Calculated properties

crystal & symmetry & case & method & calculated energy band gap [eV] & expt. \\
\hline
ordered Sc$_{0.5}$Al$_{0.5}$N & P$\bar{4}$m2 & - & HSE03 & 3.2 & - \\
ordered Mg$_{0.5}$Hg$_{0.5}$S & P$\bar{4}$m2 & (001)-plane biaxial strain: -2% & WC & 1.0 & - \\
intermetallic In$_3$Sn & I4/mmm & - & PBE+D3(BJ) & 0.0 & - \\
LiI & Fm-3m & -1% uniaxial strain along [001] & PBE0 & 6.0 & unstrained LiI (Fm-3m): band gap 5.9 eV \\
tungsten vanadium nitride WVN & R3m & - & PBEsol & 0.0 & - \\
wurtzite MgSe & P63mc & - & HSE06@PBE & 3.6 & MgSe (zinc blende, F-43m): band gap 4.05 eV (300 K) \\
intermetallic AlNi & P$\bar{3}$m1 & - & LDA & 0.0 & AlNi (CsCl structure, Pm-3m): band gap 0 eV (metallic, no gap) \\
Nb$_2$SnC MAX phase & - & - & r²SCAN & 0.0 & band gap 0 eV (a metal, no gap) \\
rubidium platinum carbide Rb$_2$PtC$_2$ & P$\bar{3}$m1 & - & HSE06@PBE & 1.9 & - \\
SrGaSiH & P3m1 & - & HSE06@PBE & 0.8 & - \\
zinc-blende CdTe & F-43m & +0.5% biaxial strain in the (001) plane & PBE & 0.6 & unstrained CdTe (F-43m): band gap 1.5 eV (bulk) \\
zirconium palladium silicide ZrPdSi & F$\bar{4}$3m & - & AM05 & 0.8 & - \\
Al2PSb & P-4m2 & +1.5% uniaxial strain along [001] & HSE06 & 1.1 & - \\
chalcopyrite LiGaTe$_2$ & - & - & HSE06 & 2.5 & band gap 2.31 eV (chalcopyrite) \\
intermetallic TaAl$_3$ & I4/mmm & fixed VAl$_3$ cell & PBEsol & 0.0 & unstrained TaAl3 (I4/mmm): band gap 0 eV (metallic, no gap) \\
wurtzite InN & P63mc & at 3 GPa & HSEsol & 0.8 & InN (wurtzite, P63mc) at ambient pressure: band gap 0.69 eV (0 K) \\
Al$_3$P$_2$N & Cmc2$_1$ & - & r²SCAN & 2.3 & - \\
potassium palladium bromide K$_2$PdBr$_4$ & P4/mmm & - & TPSS & 1.3 & optical gap 1.82 eV (single crystal, 8 K, optical absorption) \\
2H-CuGaO$_2$ & - & - & PBEsol & 1.0 & CuGaO2 (delafossite): optical gap 3.6 eV (direct absorption edge) \\
ordered In$_{0.5}$Al$_{0.5}$P & P3m1 & fixed GaAlP$_2$ cell & GW (G0W0 from PBE) & 2.1 & In0.5Al0.5P (alloy, F-43m): smallest direct gap 2.61 eV (film, 6e+17 carriers per cm³, p-type cladding layer in laser structure, photoreflectance) \\
intermetallic Pt$_3$Ga & I4/mcm & - & PBEsol & 0.0 & - \\
calcium magnesium arsenide CaMg$_2$As$_2$ & P$\bar{3}$m1 & (0001)-plane biaxial strain: -0.75% & PBEsol & 1.2 & - \\
Ta2NbC3 & I4/mmm & - & PBE & 0.0 & - \\
magnesium oxide MgO & - & at p = 9 GPa & PW91 & 4.8 & MgO (rocksalt, Fm-3m) at ambient pressure: band gap 7.5 eV (approximate value) \\